DFT results

Formula	Symmetry	System	Functional	Result	observed
CuAu-ordered GaAlN2	P-4m2	-	LDA	calculated smallest direct gap 2.969 eV	-
chalcopyrite MgSiP$_{2}$	I-42d	-	PBE	hole mass (harmonic mean over directions) 0.345 m_e	-
MgCu4Sn-type MgGdNi$_{4}$	-	-	PBEsol	volume 13.8 Å³/atom	-
SnSe$_{2}$	-	freestanding sheet	r2SCAN	electron affinity 5.31 eV	-
SnO	Pmn21	+2.25% shear strain between [001] and [100]	PBE+D3(BJ)	lowest optical phonon at the zone centre (negative if imaginary) 95.69 cm⁻¹; mean electronic relative permittivity 7.478; long-wavelength refractive index (mean over directions) 2.735	unstrained SnO (P4/nmm): refractive index = 2.78 (at 589 nm)
TaMnFe	Amm2	-	PBEsol	volume 12.5 Å³/atom	-
WS$_{3}$	Imma	-	PBE	density of states within about 0.2 eV of the Fermi level 0.541 states/eV per atom	-
CdInGaS4	P222	-	PBEsol+D3(BJ)	energy of formation -0.82 eV/atom	-
In2CO	P-6m2	-	PBEsol	density of states within about 0.2 eV of the Fermi level 0.120 states/eV per atom; shear modulus (Hill average) 42.30 GPa; Young's modulus (Hill average) 113.6 GPa; elastic constant C11 164.8 GPa; elastic constant C12 122.3 GPa; elastic constant C13 74.88 GPa	-
ZrGe	Cmcm	-	PBE	energy of formation -0.58 eV/atom	-
Cd$_{2}$HgS$_{2}$Se	P3m1	-	PBE0	calculated smallest direct gap 1.474 eV	-
Na2MgFeF7	Imma	-	PBE+U	lattice constant a 7.279 Å; lattice constant b 10.40 Å; lattice constant c 7.564 Å	a = 7.25, b = 10.26, c = 7.49 Å (powder, on the paper's own axes)